DFT results

| Crystal | Symmetry | Case | Method | Remark | Result | measured |
|---|---|---|---|---|---|---|
| Mg3Ni8Sn | Cm, monoclinic | V_{Mg}[0] (next to 4 Mg and 12 Ni), 36 atoms/cell | r2SCAN | - | density of states within about 0.4 eV of the Fermi energy 0.939 states/eV per atom | - |
| MnReTa2 | Pmma, orthorhombic | - | HSE06 | - | computed electronic band gap 0.0 eV | - |
| MgTe6Zn5 | P3m1, trigonal | Sb_{Te} (site 5 of 6), substituted fraction x = 1/18 | PBEsol | - | substitution energy 1.5 eV | - |
| CaPt4Ga6 | P-6m2 | Hg substituting for Ga (5-fold site), 1 in 18 | r2SCAN | - | density of states within about 0.4 eV of the Fermi energy 0.351 states/eV per atom | - |
| K2NiF4-type Ca2O4Si(100) surface | - | d_slab = 5.3 Å | HSE06 | - | average nearest-neighbor distance ⟨dNN⟩ 1.922 Å; slab thickness d between the centres of the outermost atoms 3.710 Å; separation of the closest pair of atoms 1.695 Å | - |
| ordered Zr0.5Ti0.5Se2 | P2/m, monoclinic | Mg_{Ti}, substituted fraction x = 1/4 | rVV10 | - | substitution energy 1.6 eV | - |
| Ba2PtAs2 | C2/m | - | MS-B86bl | - | density of states within about 0.4 eV of the Fermi energy 0.426 states/eV per atom | - |
| AlFe2GaIr4 | P4/mmm, tetragonal | Co_{Ir}, substituted fraction x = 1/16 | PBEsol | - | cell parameter a 4.215 Å; unit cell dimension c 5.964 Å; average distance from the dopant site to its 8 nearest neighbors 2.527 Å; volume change per atom -0.878 % | - |
| Ba2BiNbO6 | C2/m, monoclinic | Sn_{Bi}, substituted fraction x = 1/4 | HSE06 | - | computed largest spacing between adjacent energy levels near the Fermi level 1.606 eV; computed highest occupied to lowest unoccupied eigenvalue gap 0.000 eV | Ba2BiNbO6 (double perovskite, R-3): band gap 2.8 eV (film, 300 K, UV-vis-NIR absorption) |
| CaCu4P2(001) surface | P42/mnm, tetragonal | d_slab = 5.6 Å | SOGGA | - | computed electronic band gap 0.0 eV | - |
| Ga8TeSe5S2 | P1 | Br substituting for S (site 1 of 2), 1 in 4 | LAK | - | computed largest spacing between adjacent energy levels near the Fermi level 0.579 eV; computed highest occupied to lowest unoccupied eigenvalue gap 0.000 eV | - |
| Hg2Zn2SeTe3 | P3m1 | (11-20) surface, 4.4 Å film | HSEsol | - | IP 6.0 eV | - |
| Gd2Ti2O7 | Fd-3m | N substituting for O (next to 4 Gd), 1 in 28 | SevenNet-l3i5 (machine-learned potential) | - | substitution energy 5.0 eV | - |
| As2CaCo4 | P42/mnm, tetragonal | - | HSE06 | doubtful: it includes the strain energy of another functional's geometry | E_f -0.5 eV atom⁻¹ | - |
| Al2SrZn2 | - | thin (100)-oriented layer, approximately 8 Å thick, indexed in the ordered unit cell, with Ga on the outermost Al sites | OFR2 | doubtful | density of states within about 0.2 eV of the Fermi energy 0.468 states/eV per atom | - |
| La4Ni2PdPt | Pmm2, orthorhombic | - | r2SCAN | - | mean atomic volume 24 Å³ per atom | - |